DFT results

When Cu₂Ga₂Te₃S (C2) is calculated with HSE06 hybrid DFT, the mean atomic volume is 25.2 Å³/atom.
When Zr₂BiSb (R3m) is calculated with PET-MAD-S 1.6 (machine-learned potential), the mean atomic volume is 25.8 Å³/atom.
We ran HSE06 hybrid DFT on SrIrCuZn (R3m) (-1% [11̄00] uniaxial strain) and found that its mean atomic volume is 21.4 Å³/atom.
We ran r2SCAN meta-GGA on HfGeSe (P4/nmm) and found that its mean atomic volume is 18.8 Å³/atom. When HfGeSe (P4/nmm) is measured, the volume is 18.61 Å³/atom (diffraction).
When AuPd (P6̄m2) is calculated with DFT (PBEsol), the mean atomic volume is 15.8 Å³/atom.
We ran DFT (PBEsol) on KAgSe (P6₃/mmc) and found that its mean atomic volume is 26.6 Å³/atom. In experiments on KAgSe (P4/nmm), the volume is 25.84 Å³/atom (diffraction).
We ran r2SCAN meta-GGA on ZrAu₄ (I4/m) and found that its mean atomic volume is 18.0 Å³/atom.
When RbIrS₂ (P3̄m1) is calculated with AM05, the mean atomic volume is 21.2 Å³/atom.
When Sr₂Cu₂ZrSe₅ (C2/m) is calculated with r2SCAN meta-GGA, the mean atomic volume is 23.5 Å³/atom.
When HfTiO₄ (hafnium titanate) (I4̄m2) is calculated with r2SCAN meta-GGA, the mean atomic volume is 12.7 Å³/atom.
When BaIrRhO₆ (P312) (+1% [0001] uniaxial strain) is calculated with SevenNet-0 (machine-learned potential), the mean atomic volume is 15.6 Å³/atom.
We ran DFT (PBEsol) on TaWNb (Amm2) and found that its mean atomic volume is 16.8 Å³/atom.
We ran B3LYP on NaGaSe₂ (I4̄2d) (remark: doubtful: it relaxed to a cell whose proportions differ from the given one's by over 8%) and found that its mean atomic volume is 28.0 Å³/atom.
We ran PET-MAD-S 1.6 (machine-learned potential) on In4B2As3Sb3 (P3m1) and found that its mean atomic volume is 26.3 Å³/atom.
We ran r2SCAN meta-GGA on NiYSe (Amm2) and found that its mean atomic volume is 18.1 Å³/atom.
When Li₂InAlSeS₃ (P1) (+0.8% isotropic strain within the (001) plane) is calculated with BEEF-vdW, the mean atomic volume is 22.6 Å³/atom.
When GaB₄P₄Sb (I4̄) is calculated with PET-OMAD-S (machine-learned potential), the mean atomic volume is 14.1 Å³/atom.
When Na₈Se₃S (Pm3̄m) is calculated with PET-OMat-S (machine-learned potential), the mean atomic volume is 25.9 Å³/atom.
We ran DFT-LDA on ZrIrSb (F-43m) and found that its mean atomic volume is 20.2 Å³/atom.
We ran DFT (PBEsol) on Cs2ZrCl6 (P-3m1) and found that its mean atomic volume is 30.2 Å³/atom. Experimentally, Cs2ZrCl6 (Fm-3m) has a volume of 31.31 Å³/atom (diffraction).
When HfTi₂NbN₄ (P3m1) is calculated with mBEEF, the mean atomic volume is 10.2 Å³/atom.
We ran r2SCAN meta-GGA on Zr₈TaW (P1̄) and found that its mean atomic volume is 21.9 Å³/atom.
We ran r2SCAN meta-GGA on ZnGa₂O₄ (zinc gallate) (Imma) and found that its mean atomic volume is 10.3 Å³/atom.
We ran HSE06 hybrid DFT on antiperovskite Sr3SnO (Pm-3m) and found that its mean atomic volume is 27.3 Å³/atom.